Simulation summary

Formula & Symmetry & Functional & B$_{0}$ [GPa] & observed \\
\hline
L12 Cu3Au & Pm-3m & EAM (force field) & 105 & bulk modulus = 152 GPa \\